DFT results

Compound, Space group, Functional, Result, experiment
cubic BaTiO₃, Pm3̄m, MS2, elastic tensor component C33 316 GPa; elastic tensor component C44 130 GPa; elastic tensor component C66 130 GPa, C44 119 GPa (cubic)
stibnite Sb₂S₃, -, vdW-DF3-opt2, cell volume per atom 24.2 A^3/atom, "volume 24.33 Å³/atom (225 K, diffraction)"